DFT results

Crystal  Symmetry  Method  Volume [Å³ per atom]  lab value
cubic CoFe  Pm-3m  PET-OMat-S (machine-learned potential)  11  volume 11.66 Å³/atom (diffraction)